Computed values

Within r²SCAN, hexagonal barium rhodium arsenide BaRhAs (P6_3/mmc) is found to have a V/N of 25.4 Å³/atom. Within r²SCAN, triclinic rhodium niobium oxide RhNbO4 (P-1) is found to have a V/N of 11.2 Å³/atom. When Nd2AlO3N (I4mm) is measured, the volume is 12.28 Å³/atom (diffraction). tetragonal Nd2AlO3N (I4mm) was studied in r²SCAN, where its V/N equals 12.3 Å³/atom. tetragonal manganese cobalt nickel antimonide Mn2CoNiSb2 (P-4m2) was studied in r²SCAN, where its V/N equals 16.8 Å³/atom. rhombohedral sodium molybdenum selenide Na3MoSe3 (R-3) was studied in r²SCAN, where its V/N equals 27.4 Å³/atom. Within r²SCAN+rVV10, SrIn2Se4 (I422) is found to have a V/N of 28.9 Å³/atom. orthorhombic SrZnOF2 (Cmcm) was studied in r²SCAN+rVV10, where its V/N equals 12.9 Å³/atom. Experimentally, Ni2VGa (Fm-3m) has a volume of 12.23 Å³/atom (diffraction). Ni2VGa (Fm-3m) was studied in r²SCAN+rVV10, where its V/N equals 11.7 Å³/atom. orthorhombic hafnium iron germanide HfFe4Ge2 (Pnnm) was studied in r²SCAN, where its V/N equals 14.1 Å³/atom. Within r²SCAN+rVV10, cubic Cs2ZnRu(CN)6 (Fm-3m) is found to have a V/N of 18.4 Å³/atom. Within HSE06, double perovskite Sr2AlTaO6 (Fm-3m) is found to have a V/N of 11.8 Å³/atom. orthorhombic ordered W0.25Mo0.75Si2 (C222) was studied in r²SCAN, where its V/N equals 13.3 Å³/atom. Within r²SCAN+rVV10, orthorhombic beryllium manganese chloride BeMnCl4 (Cmcm) is found to have a V/N of 20.7 Å³/atom. Experiment gives GeSe (Pnma) a volume of 22.57 Å³/atom (diffraction). rock-salt germanium selenide (Fm-3m) was studied in r²SCAN, where its V/N equals 22.2 Å³/atom. cubic silver nickel fluoride AgNiF3 (Pm-3m) was studied in PBE, where its V/N equals 12.8 Å³/atom. orthorhombic titanium copper silicide TiCuSi (Pnma) was studied in r²SCAN, where its V/N equals 13.6 Å³/atom. Within HSE06, monoclinic Fe8Si3O16 (Pm) is found to have a V/N of 10.2 Å³/atom. Within PBE, orthorhombic copper iron sulfide Cu4FeS5 (Imm2) is found to have a V/N of 17.8 Å³/atom. Within PBE, GdSc2O4 (Cmcm) is found to have a V/N of 12.3 Å³/atom. Within r²SCAN+U, tetragonal BeFe2(TeO3)4 (I-42d) is found to have a V/N of 15.4 Å³/atom. Within r²SCAN, triclinic CdCrO3(SO4) (P-1) is found to have a V/N of 15.4 Å³/atom. monoclinic sodium calcium manganese oxide NaCaMn2O4 (C2/m) was studied in r²SCAN, where its V/N equals 11.4 Å³/atom. In the lab, ScAuSn (F-43m) shows a volume of 22.04 Å³/atom (diffraction). Within r²SCAN, MgAgAs-type ScAuSn is found to have a V/N of 22.5 Å³/atom. cubic Co-Pd compound Co3Pd (Pm-3m) was studied in r²SCAN, where its V/N equals 12.0 Å³/atom. tetragonal V(BF4)F (I-4) was studied in r²SCAN+U, where its V/N equals 11.6 Å³/atom. Within r²SCAN+rVV10, Bi4Pt3Se3 (P31m) is found to have a V/N of 27.5 Å³/atom. trigonal ordered Mg0.25Zn0.75S (P3m1) was studied in r²SCANh, where its V/N equals 19.6 Å³/atom. Within r²SCAN+rVV10, NiOBr (Pmmn) is found to have a V/N of 16.0 Å³/atom. Within r²SCAN+U, monoclinic CoSi2O5 (Pc) is found to have a V/N of 13.6 Å³/atom. Within r²SCAN+rVV10, SmBiPo (P4/nmm) is found to have a V/N of 31.5 Å³/atom. Within r²SCAN, Mg2IrCu (Fm-3m) is found to have a V/N of 14.8 Å³/atom. Ni4CuB4 (Immm) was studied in PBE, where its V/N equals 8.6 Å³/atom.